Simulation summary

crystal  space group  system  theory  remark  result  experiment
LiMoSe₂  No. 2  -  r2SCAN+rVV10  -  bulk elastic modulus 75 GPa  -
ruarsite (AsRuS)  -  -  HSE06  -  atomic volume 16 Å³/atom  -
(010) FLa₄NO₈Si₂ surface  No. 4  -  r²SCAN  perhaps lowered by a distortion  surface formation energy 1.0 J m⁻²  -
AgF₁₂Ta₂  No. 2  -  r2SCAN+rVV10  -  atomic volume 14 Å³/atom  volume 14.84 Å³/atom (diffraction)
Ca3SnSe4  P2/c  -  r²SCAN  -  formation energy from the elements -1.8 eV per atom  -
CsO₆V₃  No. 11  -  r²SCAN  the magnetic order is undecided  net magnetic moment μ 0.4 Bohr magnetons per atom  -
Y2CdSe4  Pnma  (210) surface  r2SCAN+rVV10  -  surface formation energy 0.8 J m⁻²  -
Y8HfN11  P4mm  -  r²SCAN  -  formation energy from the elements -1.7 eV per atom  -
Ba₂Pt  No. 164  face: (0 0 1)  r2SCAN+rVV10  -  area fraction of {0001} facets in the Wulff shape 35 %  -
molybdenum oxide tetrafluoride  No. 14  -  GW (G0W0@r2SCAN)  -  calculated band-gap energy 7.5 eV  -
Ag₅Te₄Y  No. 13  -  DD-r2SCANH with spin-orbit coupling  -  energy by which the lowest direct gap exceeds the band gap with the DD-r2SCANH functional 0.00 eV  -
BaSr4O5  R-3m  -  HSE06, on the structure from r2SCAN+rVV10  -  optical dielectric constant ε∞ calculated with HSE06 3.51  -
ordered Mg₀.₅Zn₀.₅SiP₂  No. 82  -  HSE06  -  calculated band-gap energy 2.0 eV  -
Na2MoO4  Pnma  -  r2SCAN+rVV10  -  formation energy from the elements -2.2 eV per atom  Na2MoO4 (Fd-3m): formation enthalpy -364 kcal/mol, or -2.25 eV/atom (298 K)
(001) manganese mononitride surface  No. 123  -  RPBE  -  RPBE adsorption energy of H -0.50 eV; *OH adsorption energy ΔE from RPBE -0.94 eV; difference in adsorption energy (H minus OH) calculated with the RPBE functional 0.44 eV  -
(110) Ni₂O₇Y₂ surface  No. 227  spin-restricted  r²SCAN  may be polar  surface formation energy 1.5 J m⁻²  -